1. orthorhombic platinum monosilicide (Pnma), +1.2% biaxial strain parallel to (001): DFT (PBE) volume 15.6 Å³/atom; vs measured: unstrained PtSi (Pnma): volume = 14.95 Å³/atom (diffraction)
2. ordered Ru₂Ge₀.₅Si₀.₅ (P6̄m2), at a pressure of 6 GPa: MACE-MPA-0 (machine-learned potential) volume 13.4 Å³/atom
3. Y₂GaBN₄ (Pm): DFT (PBEsol) volume 11.7 Å³/atom
4. ordered Ga₀.₅Al₀.₅P (P4̄m2): GFN1-xTB (tight binding) volume 21.9 Å³/atom